Crystal; Symmetry; lab value; Functional; Remark; Result
Rh5B4; P63/mmc; -; optB88-vdW//rev-vdW-DF2; "not checked against measurements; has imaginary modes"; formation energy from the elements -0.33 eV atom⁻¹
zirconium chloride; P2/c, No. 13; formation enthalpy -230 kcal/mol (298 K); rev-vdW-DF2; "not checked against measurements; has imaginary modes"; formation energy from the elements -1.99 eV atom⁻¹
dinickel boride; I4/mcm, No. 140; formation enthalpy -63.8 kJ/mol (tetragonal, 298 K); optB88-vdW//rev-vdW-DF2; not checked against measurements; formation energy from the elements -0.24 eV atom⁻¹
Ru4Al13; C2/m; -; r2SCAN+rVV10//rev-vdW-DF2; -; formation energy from the elements -0.56 eV atom⁻¹
vanadium boride V3B4; Immm, No. 71; formation enthalpy -486.6 kJ/mol, or -0.72047 eV/atom (298 K); RPBE//rev-vdW-DF2; not checked against measurements; formation energy from the elements -0.81 eV atom⁻¹
PdAl2; Fm-3m; -; optB88-vdW//rev-vdW-DF2; counts from a falsely ferromagnetic state of an element; formation energy from the elements -0.67 eV atom⁻¹
aluminum triiodide; P21/c, No. 14; -; rev-vdW-DF2; not checked against measurements; formation energy from the elements (from solid Al and I₂ gas) -0.95 eV atom⁻¹
Nb3Cl8; P-3m1; formation enthalpy -1610 kJ/mol (Nb3Cl8 type); RPBE//rev-vdW-DF2; "not checked against measurements; open d shells are described poorly without a U"; formation energy from the elements -1.20 eV atom⁻¹
molybdenum dioxydibromide; Cc, No. 9; -; r2SCAN+rVV10//rev-vdW-DF2; "not checked against measurements; has imaginary modes"; formation energy from the elements (from solid Mo and O₂ gas and Br₂ gas) -1.55 eV atom⁻¹
moly disilicide; I4/mmm, No. 139; formation enthalpy -131 kJ/mol (298 K, thermochemical tables); DFT-r2SCAN; -; formation energy from the elements -0.47 eV atom⁻¹
Magnéli phase V5O9; P-1; formation enthalpy -3393 kJ/mol (powder, 298.15 K, combustion calorimetry); RPBE//rev-vdW-DF2; "not checked against measurements; open d shells are described poorly without a U"; formation energy from the elements -2.17 eV atom⁻¹
ZrBr4; P2/c; -; rev-vdW-DF2; "not checked against measurements; has imaginary modes"; formation energy from the elements (from solid Zr and Br₂ gas) -1.66 eV atom⁻¹
rhodium silicide Rh2Si; Pnma, No. 62; -; optB88-vdW//rev-vdW-DF2; -; formation energy from the elements -0.64 eV atom⁻¹
Zr-Zn compound Zr2Zn; I4/mmm, No. 139; -; RPBE//rev-vdW-DF2; "not checked against measurements; has imaginary modes"; formation energy from the elements -0.17 eV atom⁻¹
Ni-Zn compound Ni2Zn11; I-43m, No. 217; -; rev-vdW-DF2; not checked against measurements; formation energy from the elements -0.15 eV atom⁻¹
vanadium aluminium carbide; P63/mmc, No. 194; formation enthalpy -188.3 kJ/mol, or -0.4879 eV/atom (298 K, from measured equilibrium temperature); r2SCAN+rVV10 on rescaled r2SCAN geometries; -; formation energy from the elements -0.61 eV atom⁻¹
vanadous chloride; C2/m, No. 12; VCl2 (P-3m1): formation enthalpy -452 kJ/mol (298 K); r2SCAN+rVV10//rev-vdW-DF2; "not checked against measurements; open d shells are described poorly without a U"; formation energy from the elements -1.78 eV atom⁻¹
Ni2Si; Pnma; formation enthalpy -33.6 kcal/mol, or -0.486 eV/atom (298 K); r2SCAN+rVV10//rev-vdW-DF2 in VASP; -; formation energy from the elements -0.53 eV atom⁻¹
tantalum(III) nitride; P-62m, No. 189; TaN (phase not stated): formation enthalpy -58.2 kcal/mol (298 K); optB88-vdW//rev-vdW-DF2; not checked against measurements; formation energy from the elements -1.33 eV atom⁻¹
MoCl5; P-1; MoCl5 (C2/m): formation enthalpy -527.4 kJ/mol, or -0.911 eV/atom (298 K); RPBE//rev-vdW-DF2; "not checked against measurements; has imaginary modes; open d shells are described poorly without a U"; formation energy from the elements -0.74 eV atom⁻¹
CoP; Pnma; -; optB88-vdW//rev-vdW-DF2; not checked against measurements; formation energy from the elements (from solid Co and black phosphorus) -0.55 eV atom⁻¹
delta-tungstic oxide; -; formation enthalpy -843 kJ/mol (triclinic); rev-vdW-DF2; "not checked against measurements; has imaginary modes"; formation energy from the elements -2.27 eV atom⁻¹
ε-dititanium nitride; P42/mnm, No. 136; formation enthalpy -397.4 kJ/mol (handbook value quoted as experimental); RPBE//rev-vdW-DF2; not checked against measurements; formation energy from the elements -1.19 eV atom⁻¹
niobium(III) nitride; P-6m2, No. 187; NbN (phase not stated): formation enthalpy -246.7 kJ/mol (298 K); r2SCAN+rVV10 on rescaled r2SCAN geometries; -; formation energy from the elements -1.41 eV atom⁻¹